[HSE06 hybrid DFT] Ge₃As₂P (C2/m): calculated VBM–CBM gap = 0.99 eV
[HSEsol] Ga₂SnTe (I4̄2d): calculated VBM–CBM gap = 0.71 eV
[HSE06 hybrid DFT] CuMgInTe₃ (Cm): calculated VBM–CBM gap = 1.36 eV
[HSE06 hybrid DFT] Zn2SeS (P-4m2): calculated VBM–CBM gap = 2.82 eV
[HSE06 hybrid DFT] AgScSe2 (P3m1): calculated VBM–CBM gap = 2.07 eV
[HSE06 hybrid DFT] Bi₂MgTe₄ (R3̄m): calculated VBM–CBM gap = 1.36 eV
[HSE06 hybrid DFT] ordered Sn₀.₅Ge₀.₅O₂ (Cmmm): calculated VBM–CBM gap = 3.05 eV
[HSE06 hybrid DFT] Cu2SnSe2S (Cc): calculated VBM–CBM gap = 0.52 eV
[HSE06 hybrid DFT] Zn₂SiTe₄ (I4̄): calculated VBM–CBM gap = 1.69 eV
[r²SCANh] Li₃Sb₂(BO₃)₃ (P2₁/c): calculated VBM–CBM gap = 4.54 eV
[HSE06 hybrid DFT] ordered Mg₀.₇₅Zn₀.₂₅S (P4̄3m): calculated VBM–CBM gap = 4.10 eV
[HSE06 hybrid DFT] ZnMoO₂ (R3̄m): calculated VBM–CBM gap = 0.00 eV
[DD-r²SCANH] Sc₄Al₄O₁₁ (P1): calculated VBM–CBM gap = 3.16 eV
[r2SCAN meta-GGA] YbBr₂ (Pbcn): calculated VBM–CBM gap = 0.99 eV
[r2SCAN meta-GGA] CdZrN₂ (P3m1): calculated VBM–CBM gap = 1.66 eV
[HSE06 hybrid DFT] SrCaYRuO₆ (Pc): calculated VBM–CBM gap = 2.81 eV
[HSE06 hybrid DFT] AgCdVO₄ (Pnma): calculated VBM–CBM gap = 3.54 eV
[DD-RSH-CAM with spin-orbit coupling] 4H-ZnS: calculated VBM–CBM gap = 4.15 eV [experimental value: band gap = 3.85 eV (4H)]
[HSE06 hybrid DFT] Cu3GaS4 (I-42m): calculated VBM–CBM gap = 0.00 eV
[HSE06 hybrid DFT] LaHCl₂ (P6₃/mmc): calculated VBM–CBM gap = 5.69 eV
[DD-r²SCANH with spin-orbit coupling] BiTaO₄ (Pnna): calculated VBM–CBM gap = 4.81 eV [experimental value: BiTaO4 (P-1): band gap = 2.77 eV (powder, UV-visible diffuse reflectance)]
[evGW0] Sc₂Ti₂O₇ (C2/m): calculated VBM–CBM gap = 6.54 eV
[HSE06 hybrid DFT] NaPO3 (P21/c): calculated VBM–CBM gap = 7.25 eV
[DD-r²SCANH with spin-orbit coupling] BaGe₂O₅ (C2/c): calculated VBM–CBM gap = 6.90 eV
[an optimally tuned hybrid with spin-orbit coupling] CuBC4N4 (P-43m): calculated VBM–CBM gap = 5.85 eV
[r2SCAN meta-GGA] Mn₃Ga₂Al₂ (C2/m): calculated VBM–CBM gap = 0.00 eV
[HSE06 hybrid DFT] Mg₂InAsN₄ (Pmn2₁): calculated VBM–CBM gap = 2.98 eV
[HSE06 hybrid DFT] InCrF6 (R-3): calculated VBM–CBM gap = 4.96 eV
[HSE06 hybrid DFT] CrVO4-type InPO₄: calculated VBM–CBM gap = 4.53 eV [experimental value: band gap = 4.5 eV (orthorhombic)]
[r2SCAN meta-GGA] BeSe (P63/mmc): calculated VBM–CBM gap = 0.76 eV [experimental value: BeSe (F-43m): band gap = 4.2 eV]
[r²SCAN+rVV10] Hg₂ReO₅ (P1̄): calculated VBM–CBM gap = 1.68 eV
[HSE06 hybrid DFT] BaCa₂(CO₃)₂F₂ (Cmcm): calculated VBM–CBM gap = 6.85 eV